First-principles data

formula; symmetry; theory; remark; result; lab value
In3AlN4; Cm; r²SCANh; -; "calculated least direct gap 1.37 eV; calculated band gap with spin-orbit coupling 1.38 eV; density 6.31 g/cm³; energy above competing phases 70 meV/atom"; -
Na2GeS3; P21/c; HSE06; -; calculated least direct gap 3.68 eV; -
HgIn4As4Se; R3m; HSE06; -; "calculated least direct gap 0.30 eV; calculated band gap with spin-orbit coupling 0.17 eV"; -
anti-B-sesquioxide-type Mg3N2; C2/m; r2SCAN; -; calculated least direct gap 2.14 eV; Mg3N2 (anti-bixbyite, Ia-3): band gap = 2.8 eV
zabuyelite (Li2CO3); C2/c; HSE06; -; "calculated least direct gap 7.43 eV; density 2.09 g/cm³; energy above competing phases -235 meV/atom"; optical gap = 7.5 eV (roughly, between 7.1 and 7.6 eV by the onset's assumed shape, at 295 K, by reflection electron energy loss spectroscopy), density = 2.11 g/cm³ (273 K)
PrSiS3; P21/c; HSE06; 4f levels left out; "calculated least direct gap 3.26 eV; calculated band gap with spin-orbit coupling 3.05 eV"; -
FeAl3; P42/mnm; HSE06; -; calculated least direct gap 1.39 eV; -
Ge4SeS3; P-1; HSE06; -; calculated least direct gap 1.63 eV; -
Ag2CdSnSeS3; Cm; HSE06; -; "calculated least direct gap 1.13 eV; calculated band gap with spin-orbit coupling 1.12 eV"; -
BaHoAgTe3; Cmcm; HSE06; 4f levels left out; "calculated least direct gap 1.67 eV; calculated band gap with spin-orbit coupling 1.14 eV"; -
Zn4B6O13; I-43m; HSE06; -; calculated least direct gap 5.66 eV; band gap = 5.8 eV
Bi2SnSe4; R-3m; r2SCAN; -; "calculated least direct gap 0.79 eV; calculated band gap with spin-orbit coupling 0.22 eV"; -
RbAgZrS3; Cmcm; HSE06; -; "calculated least direct gap 1.66 eV; calculated band gap with spin-orbit coupling 1.65 eV"; -
Nd2ZnPtO6; P21/c; HSE06; 4f levels left out; "calculated least direct gap 3.45 eV; calculated band gap with spin-orbit coupling 3.35 eV"; -
Nd2O2S; P-3m1; HSE06; 4f levels left out; "calculated least direct gap 4.49 eV; calculated band gap with spin-orbit coupling 3.87 eV"; band gap = 4.28 eV (optical band gap)
spinel ZnGa2O4; Fd-3m; HSE06; -; "calculated least direct gap 4.60 eV; calculated band gap with spin-orbit coupling 4.38 eV; density 6.17 g/cm³; energy above competing phases -51 meV/atom"; density = 6.1544 g/cm³